DFT results

orthorhombic Ba2In2O5 (under uniaxial strain of -1% in the [100] direction) was studied in HSE06@PBE, where its calculated lowest direct band-gap energy E_dir equals 2.326 eV. As measured, Ba2In2O5 (Ima2) has an optical gap of 2.94 eV (at an unstated temperature, by diffuse reflectance spectroscopy, on a polycrystal). Within DFT-PBEsol, CdHgS2 (P-4m2) is found to have a calculated lowest direct band-gap energy E_dir of 0.188 eV. Ga4AlSb5 (I-4) was studied in HSE06@PBE, where its calculated lowest direct band-gap energy E_dir equals 0.987 eV. As measured, Al0.2Ga0.8Sb (alloy, F-43m) has a band gap of 0.94 eV (300 K, cast ingot, p-type 8.6e17 to 2.8e18 cm-3, optical). Within DFT-PBEsol, Pb2SeTe (Pmc21) is found to have a calculated lowest direct band-gap energy E_dir of 0.378 eV. Experiment gives PbSe0.5Te0.5 (alloy, Fm-3m) a band gap of 0.3 eV (300 K, optical gap). Within DFT-PBEsol, ZrOSe (P-4m2) is found to have a calculated lowest direct band-gap energy E_dir of 0.815 eV. Within B3PW91, CuAlTe2 (P3m1) (-1% (0001) biaxial strain) is found to have a calculated lowest direct band-gap energy E_dir of 0.562 eV. As measured, unstrained CuAlTe2 (I-42d) has a band gap of 2.06 eV. Ba2SnTiO6 (Fm-3m) was studied in rSCAN, where its calculated lowest direct band-gap energy E_dir equals 3.400 eV. ScIn2YN4 (C2/m) was studied in DFT (r2SCAN), where its calculated lowest direct band-gap energy E_dir equals 2.411 eV. InGaN2 (P3m1) (-2.4% (0001) biaxial strain) was studied in HSE06@PBE, where its calculated lowest direct band-gap energy E_dir equals 1.189 eV. When In0.5Ga0.5N (alloy, wurtzite, P63mc) is measured, the band gap is 1.75 eV (film, 295 K, optical absorption). An ultrathin sheet of HgSnBr6 was studied in DFT (r2SCAN), where its calculated lowest direct band-gap energy E_dir equals 2.252 eV. Within DFT-PBEsol, CdSiO3 (C2/m) is found to have a calculated lowest direct band-gap energy E_dir of 1.676 eV. Experimentally, CdSiO3 (P21/c) has a band gap of 5.1 eV (powder, 10 K, synchrotron UV-VUV luminescence excitation edge). Within GW (G0W0 from PBEsol), cubic SrTiO3 (Pm-3m) (-4.5% (111) biaxial strain) is found to have a calculated lowest direct band-gap energy E_dir of 3.486 eV. As measured, unstrained SrTiO3 (Pm-3m) has a smallest direct gap of 3.85 eV (spectroscopic ellipsometry at room temperature). Si3Ge (P-4m2) was studied in HSE03, where its calculated lowest direct band-gap energy E_dir equals 1.117 eV. Within GW (G0W0 from LDA), WMoS3Se (P3m1) (-0.5% (0001) biaxial strain) (remark: doubtful) is found to have a calculated lowest direct band-gap energy E_dir of 1.992 eV. Within HSE06@PBE, B6N5P (Cm) (+1.2% (001) biaxial strain) is found to have a calculated lowest direct band-gap energy E_dir of 3.129 eV. Within hybrid DFT (HSE06), ScInGa2N4 (Pm) is found to have a calculated lowest direct band-gap energy E_dir of 2.561 eV. WMoSi4 (P2) was studied in HSEsol (remark: doubtful: the step to a band edge, which was taken from another method's bands, may not hold here), where its calculated lowest direct band-gap energy E_dir equals 1.039 eV. LaOH (Fddd) was studied in r2SCAN+SOC, where its calculated lowest direct band-gap energy E_dir equals 2.773 eV. Within HSE06@PBE, WMo3S8 (P-6m2) (-2% (0001) biaxial strain) is found to have a calculated lowest direct band-gap energy E_dir of 2.445 eV. Within DFT-PBE, In3Ga2AlP6 (Cm) (on the lattice of In3Ga2AlAs6) is found to have a calculated lowest direct band-gap energy E_dir of 0.246 eV. In2GaP3 (Imm2) was studied in HSE06@PBE, where its calculated lowest direct band-gap energy E_dir equals 1.785 eV. Within DFT-PBEsol, Mg5SeTe4 (R3m) is found to have a calculated lowest direct band-gap energy E_dir of 1.925 eV. alpha-AgSbS2 (C2/c) (under uniaxial strain of -1.5% in the [001] direction) was studied in PBE0@PBE, where its calculated lowest direct band-gap energy E_dir equals 3.009 eV. Measurements on unstrained AgSbS2 (miargyrite, C2/c) find a band gap of 1.7 eV. Within DFT (LDA), an ultrathin sheet of BiInBr6 is found to have a calculated lowest direct band-gap energy E_dir of 2.916 eV. Within DFT (LDA), Ga2TeSe (P3m1) (+1.6% biaxial strain in the (0001) plane, other dimensions held) (remark: doubtful: the gap is so narrow that the bands may be crossed or inverted) is found to have a calculated lowest direct band-gap energy E_dir of 0.081 eV. In the lab, GaTe0.5Se0.5 (alloy, monoclinic, C2/m) shows a band gap of 1.8 eV (nanostructure, photoluminescence). Sc3InN4 (C2/m) (under uniaxial strain of +1.5% in the [001] direction) was studied in PBE0, where its calculated lowest direct band-gap energy E_dir equals 2.693 eV. Within rSCAN, GeSnO3 (Amm2) (at 5 GPa) is found to have a calculated lowest direct band-gap energy E_dir of 3.336 eV. InScO3 (C2/m) (at 5 GPa) was studied in DFT-PBEsol, where its calculated lowest direct band-gap energy E_dir equals 3.098 eV. Within DFT-PBEsol, K2Sn2O3 (I213) (+0.8% biaxial strain in the (111) plane) is found to have a calculated lowest direct band-gap energy E_dir of 1.146 eV. Al3PAsSb (P3m1) (at p = 8 GPa) was studied in HSE06@PBE, where its calculated lowest direct band-gap energy E_dir equals 1.526 eV. Within DFT-PBEsol, Ba2ZrTiO6 (P4/mmm) (initial symmetry P4/mmm) is found to have a calculated lowest direct band-gap energy E_dir of 2.254 eV. B1 PbS was studied in rSCAN, where its calculated lowest direct band-gap energy E_dir equals 0.653 eV. Experimentally, it has a smallest direct gap of 0.41 eV (rocksalt, 300 K, direct).